First-principles data

We ran DFT (PBEsol) on Al3NP2 in C222 (-2% uniaxial deformation along [100]) and found that its maximum first-shell P–neighbour separation r_max is 2.356 Å and its mean transverse normal strain is 0.693 %.
We ran PET-MAD-S 1.6 (machine-learned potential) on FeB-type TiB (biaxial ε_∥ = +1%, (001) plane) and found that its strain energy is 2.723 meV/atom and its avg. in-plane stress (+ = tension) is 4.038 GPa.
We ran DFT (r2SCAN) on LaLuAl2O6 in I-42m (+3% equibiaxial strain in (001), other strain components zero) and found that its electron effective mass m* is 0.76 m_0.
When Sn2ZrPbO6 in P4/mmm is calculated with DFT (PBE), the cell volume per atom is 14.9 Å3/atom.
We ran DFT (PBE) on TiZn2 in P6_3/mmc (in the unit cell of TiMn2) and found that its density of states within about 0.4 eV of the Fermi energy is 0.642 states/eV per atom, its spin polarization ratio near the Fermi energy is -17.21 % and its largest atomic spin magnetic moment is 0.800 μ_B.
When MnFeCo3Pd3 in P4mm (biaxial ε_∥ = +1.6%, (001) plane) is calculated with DFT (PBE), the cell parameter a is 3.919 Å, the cell parameter along the c axis is 6.960 Å, the crystallographic density D_x is 9.428 g/cm³, the average nearest-neighbor distance ⟨d_NN⟩ is 2.519 Å, the shortest bond length from Mn to its first coordination sphere is 2.642 Å and the maximum first-shell Mn–neighbour separation r_max is 2.800 Å.
We ran PET-OMAD-S (machine-learned potential) on As2Se in I4_1/amd and found that its cell volume per atom is 20.9 Å3/atom.
When BAlN2 in P3m1 is calculated with DFT (PBE), the crystallographic density D_x is 3.271 g/cm³, the average nearest-neighbor distance ⟨d_NN⟩ is 1.649 Å, the cell parameter a is 2.870 Å, the cell parameter along the c axis is 4.682 Å and the ⟨d_NN⟩ (B site, 4-fold coordination) is 1.687 Å.
We ran PET-OMAD-S (machine-learned potential) on B5AlN3Sb3 in Pm (remark: without LO-TO splitting) and found that its highest phonon wavenumber at q = 0 (without LO–TO splitting) is 1277 1/cm.
When RuNi2Al in Fm-3m is calculated with DFT (LDA), the cell volume per atom is 11.7 Å3/atom.
When Ru7Ir3 in P-6m2 is calculated with SevenNet-0 (machine-learned potential), the cell volume per atom is 14.2 Å3/atom.
When ordered PbSe0.75Te0.25 in C2/m is calculated with DFT (PBEsol), the calculated band gap is 0.30 eV.
We ran rigid-ion Morse (force field) on Sr2ZrSnO6 in P4/mbm and found that its cell volume per atom is 13.8 Å3/atom.
When ZnMgFeH6 in F-43m is calculated with MACE-MPA-0+D3(BJ) (machine-learned potential) (remark: without LO-TO splitting), the highest phonon wavenumber at q = 0 (without LO–TO splitting) is 1930 1/cm.
In the lab, NiTi (Pm-3m) shows a bulk modulus of 140 GPa (B2). We ran PET-OMat-S (machine-learned potential) on CsCl-type NiTi and found that its bulk elastic modulus is 154 GPa.
We ran EAM (force field) on CuAl7 in C2/m and found that its cell volume per atom is 14.8 Å3/atom.
Experimentally, FeTaO4 (P42/mnm) has an ordered moment of 2.96 μB (for Fe, 77 K). We ran LAK on FeTaO4 in P21/c (remark: not the ground state) and found that its largest atomic spin magnetic moment is 4.200 μ_B.
We ran MACE-MPA-0 (machine-learned potential) on ordered ScGa0.5Al0.5O3 in Cm and found that its G_H is 74.50 GPa and its Young's modulus E in the Hill approximation is 192.8 GPa.
We ran DFT (PBEsol) on Al2CS in R3m (+1% uniaxial deformation along [1-100]) and found that its cell volume per atom is 15.4 Å3/atom.
We ran DFT (PBEsol) on Cs3CdBr5 in I4/mcm and found that its electron effective mass m* is 0.43 m_0.
We ran DFT (PBE) on ordered Ta0.5Nb0.5P in P4/mmm and found that its crystallographic density D_x is 8.582 g/cm³, its average nearest-neighbor distance ⟨d_NN⟩ is 2.531 Å, its cell parameter a is 3.583 Å, its cell parameter along the c axis is 5.062 Å and its ⟨d_NN⟩ (P site, 6-fold coordination) is 2.533 Å.
We ran BLYP on Ti3MoSi8 in Amm2 and found that its cell volume per atom is 15.3 Å3/atom.
We ran GFN1-xTB (tight binding) on NiSi2 in I4/mcm (biaxial ε_∥ = +0.8%, (001) plane) and found that its strain energy is 0.567 meV/atom and its avg. in-plane stress (+ = tension) is 0.882 GPa.
In experiments on MnPd2Sb (Fm-3m), the ordered moment is 4.4 μB (for Mn, magnetic and neutron diffraction study). When Heusler MnPd2Sb in Fm-3m is calculated with DFT (PBE), the density of states within about 0.2 eV of the Fermi energy is 0.421 states/eV per atom, the average band velocity magnitude at E_F is 5.556 10⁵ m/s, the spin polarization ratio near the Fermi energy is -17.58 %, the largest atomic spin magnetic moment is 3.989 μ_B, the orientationally averaged unscreened plasma frequency is 4.943 eV and the direction-averaged resistivity scaling figure of merit (ρ_0λ) is 14.14 10⁻¹⁶ Ω m².